Simulation summary

La-Sc-Al compound La₂ScAl₃ (R3̄m) by r2SCAN meta-GGA → atomic volume 24.4 Å³/atom
CaMg₃(CO₃)₄ (R3̄) by an optimally tuned hybrid → calculated energy band gap 9.27 eV
CdIn₄P₄Se (I4̄) by r2SCAN+rVV10 → atomic volume 26.1 Å³/atom
Cs₂AgTaTe₄ (cesium silver tantalum telluride) (Fddd) by r2SCAN+rVV10 → bulk modulus K 16 GPa
Sc-Mg-Ag compound Sc₂Mg₂Ag (I4/mmm) by revTPSS → calculated energy band gap 0.00 eV
(112̄1)-oriented alpha-Hf surface by r2SCAN meta-GGA → surface energy γ 2.10 J m-2
V-Ni compound V₈Ni (I4/mmm), (411) face, without spin polarization by r2SCAN meta-GGA → surface energy γ 2.94 J m-2
LaWBO6 (P21) by HSE06 hybrid DFT → κph at 300 K along the most thermally conductive direction, from the BTE at the HSE06 level 4.16 W m-1 K-1
Mg2Zn3SeS4 (I-4m2) by DD-RSH-CAM with spin-orbit coupling → calculated energy band gap 4.24 eV
Zr₂Se₃ (zirconium selenide) (C2/m) by r2SCAN, from the optical spectrum → free-carrier plasma frequency ωp 3.72 eV
C₄N₆ (Cmce) by r2SCAN+rVV10 → atomic volume 13.3 Å³/atom [measured: volume = 14.21 Å³/atom (150 K, diffraction)]
rutile GeO2 (P42/mnm) by Boltzmann equation in the hybrid HSE06 → wave-like tunneling fraction of κL at 300 K from the Boltzmann transport equation with HSE06 0.55 %, highest-to-lowest directional ratio of lattice thermal conductivity κl at 300 K obtained by solving the BTE with HSE06 1.64, HSE06 lattice thermal conductivity along the least conductive direction at 300 K 38.25 W m-1 K-1, HSE06-BTE average phonon linewidth normalized by frequency at 300 K 0.89 %, mean phonon thermal conductivity at 300 K from Boltzmann transport with the HSE06 hybrid functional 46.40 W m-1 K-1 [measured: GeO2 (P42/mnm): thermal conductivity = 52.9 W/(m K) (film, 1100 nm, along c, 300 K, time-domain thermoreflectance)]
MgBe2Se3 (Cc) by r2SCAN meta-GGA → mass per unit volume 3.88 g/cm³, signed distance to the hull of all other phases (positive above) 51 meV atom⁻¹, cohesive energy 3.88 eV per atom
Sc-Rh-Ga compound Sc₂RhGa (P4/mmm), (110) face by r2SCAN meta-GGA → workfunction 3.92 eV
Na₅AlO₄ (sodium aluminum oxide) (Pbca) by r2SCAN0 → calculated direct band gap 5.39 eV, mass per unit volume 2.65 g/cm³, signed distance to the hull of all other phases (positive above) -3 meV atom⁻¹
ordered In₀.₇₅Ga₀.₂₅Sb (P4̄3m) by r2SCAN+rVV10 → maximum directional lattice thermal conductivity at 300 K from the Boltzmann transport equation with r2SCAN 11.83 W m-1 K-1